According to RPA@r²SCAN, CaAgSe₂ [No. 123] has a formation energy of -1.04 eV per atom.

According to rVV10, C₂H₈IN [No. 12] (at 3 GPa) has a volume per atom of 9.5 Å3/atom.

According to r²SCAN-L, CuCr₅Se₈ [No. 216] (+2.4% biaxial strain parallel to (001), zero out-of-plane strain) has a magnetization M of 1.07 μ_B/atom.

According to r²SCAN+D4, Si₂S₃Se [No. 2] (50% unlike-species pairs, P1̄ ordering) has a directionally averaged hole effective mass (harmonic mean) of 1.685 m_0.

According to DFT-PBEsol, BaNiO₂ [No. 63] has a volume per atom of 15.3 Å3/atom. As measured, BaNiO2 (Cmcm) has a volume of 15.66 Å³/atom (diffraction).

At the DFT-r2SCAN level, V₅ZnC₂ [No. 71] shows a D(E) averaged from about 0.2 eV below to about 0.2 eV above E_F of 0.466 states/eV per atom.

At the DFT-PBEsol level, CrTiNbN₃ [No. 107] (remark: not the ground state) shows a D(E) averaged from about 0.2 eV below to about 0.2 eV above E_F of 0.468 states/eV per atom, a spin polarisation of the electronic states near the Fermi level of 1.38 %, a largest local spin magnetic moment μ_spin of 2.140 Bohr magnetons, a magnetocrystalline anisotropy per atom (positive favours an easy axis over an easy plane) of 0.008 meV/atom, a MAE density (easy axis if positive) of 0.143 MJ/m³ and an orbital part of the moment on the most strongly magnetic element of -0.031 Bohr magnetons.

According to MS0, NaAg₃HfS₄ [No. 46] has a conduction-band effective mass of 0.46 m_0.

According to DFT-r2SCAN, BaLuP₂O₈ [No. 164] (+2% isotropic strain within the (0001) plane) has a relative change in the (0001) interplanar spacing of -1.663 %.

According to SevenNet-0 (machine-learned potential), Co₃Ga₂Al [No. 139] (56% unlike-species pairs, I4/mmm ordering) has a ΔE vs. P4/mmm order of 0.458 meV/atom.

According to DFT-r2SCAN, Ti3TaMg2C2 [P3m1] has a stiffness matrix element C33 of 191.2 GPa, a stiffness matrix element C44 of 41.69 GPa, a polycrystalline Poisson's ratio ν (Hill average) of 0.249, a longitudinal wave velocity of the polycrystalline aggregate of 6.096 km s⁻¹, a transverse elastic wave velocity in the polycrystal of 3.522 km s⁻¹ and a Debye temperature from elastic constants of 467.3 K.

At the r²SCANh level, MgPbP₂ [No. 122] (under uniaxial strain of +0.8% in the [001] direction) shows a calculated minimum vertical band gap of 1.236 eV and a median energy of optical transitions of 3.821 eV.

According to DFT-HSE06, Ca₂MnSbO₆ [No. 12] (remark: not the ground state) has a volume per atom of 11.8 Å3/atom.

According to DFT-PBEsol, NpSi₃ [No. 123] has a D(E) averaged from about 0.4 eV below to about 0.4 eV above E_F of 1.135 states/eV per atom and a largest local spin magnetic moment μ_spin of 2.327 Bohr magnetons.

At the DFT-PBEsol level, Co₅Pd₄Ni [No. 156] (under uniaxial strain of -2% in the [11̄00] direction) shows an a of 2.580 Å, a cell length c of 20.86 Å, a mass density of 10.61 g/cm3, an average nearest-neighbor distance of 2.496 Å, a shortest Ni–X distance (X in the first shell) of 2.428 Å and a longest Ni bond length in the first coordination shell of 2.636 Å.

According to rev-vdW-DF2, Sc2Sb2Se3Te3 [Pm] (at 1 GPa) has a calculated band gap of 0.35 eV.

At the r²SCAN+D3(BJ) level, V₂Zr₂Se₇Te [No. 6] shows a D(E) averaged from about 0.4 eV below to about 0.4 eV above E_F of 0.424 states/eV per atom, a spin polarisation of the electronic states near the Fermi level of 67.21 % and a largest local spin magnetic moment μ_spin of 1.544 Bohr magnetons.

At the DFT-PBEsol level, Sc₄Sn₃Ge [No. 25] (under uniaxial strain of -2% in the [001] direction) shows a D(E) averaged from about 0.2 eV below to about 0.2 eV above E_F of 0.582 states/eV per atom, a strain energy of 5.202 meV/atom and a longitudinal stress in uniaxial tension (+) or compression (−) of -3.693 GPa.

At the DFT-HSE06 level, CaIn₂Te₄ [No. 97] shows a stiffness matrix element C33 of 72.64 GPa, a stiffness matrix element C44 of 14.52 GPa and a polycrystalline Poisson's ratio ν (Hill average) of 0.345.

At the DFT-PBEsol level, Mo₂Ru₃ [No. 156] shows a formation energy of 0.08 eV per atom.

At the DFT-r2SCAN level, Mo₂W₅ [No. 166] (fixed Ta₂W₅ cell) shows an average nearest-neighbor distance of 2.768 Å and a ⟨d⟩ from the Mo site to its 8 NNs of 2.772 Å.

At the DFT-HSE06 level, NbMo₃CN₃ [No. 156] (remark: doubtful: it includes the strain energy of another functional's geometry) shows a formation energy of -0.48 eV per atom.

According to DFT-PBEsol, Ga2AlAs3 [Cmc21] (-1% uniaxial strain along [100]) has a volume per atom of 22.9 Å3/atom.

According to DFT-PBEsol, KNbI₅Cl [No. 1] has a mass density of 4.287 g/cm3, an average nearest-neighbor distance of 2.696 Å, an a of 7.017 Å, a cell parameter along the b axis of 7.336 Å, a cell length c of 7.517 Å and a ⟨d⟩ from the K site to its 11 NNs of 3.775 Å.

According to DFT-r2SCAN, hexagonal VB₂ (-2.4% isotropic strain within the (0001) plane) has a softest optical mode frequency at q = 0 (negative if unstable) of 500.5 1/cm.

At the rev-vdW-DF2 level, HfPtS₄ [No. 1] (at 6 GPa) shows a calculated band gap of 0.27 eV.

According to evGW0@r²SCAN, TaF₃Br [No. 12] has a calculated minimum vertical band gap of 4.851 eV.

According to DFT-PBEsol, Hf₂Zr₄MnSn₂ [No. 38] has a volume per atom of 20.6 Å3/atom.

At the DFT-r2SCAN level, Ni₂Co₅Cu [No. 65] (fixed Pt₂Co₅Cu cell) shows a calculated band gap of 0.00 eV.

According to OFR2, Ruddlesden-Popper Ba₂ZrO₄ (under uniaxial strain of +1% in the [001] direction) has a median energy of optical transitions of 8.125 eV, a strain energy of 0.767 meV/atom and a longitudinal stress in uniaxial tension (+) or compression (−) of 1.644 GPa.

At the DFT-r2SCAN level, Fe₇Co₃PdNi₃ [No. 99] (sheared by +3.6% between the [001] and [100] axes) shows a D(E) averaged from about 0.4 eV below to about 0.4 eV above E_F of 0.693 states/eV per atom, a spin polarisation of the electronic states near the Fermi level of -59.63 % and a largest local spin magnetic moment μ_spin of 3.016 Bohr magnetons.

At the DFT-r2SCAN level, Ba₃SrPb₂O₆ [No. 164] shows a conduction-band effective mass of 0.56 m_0.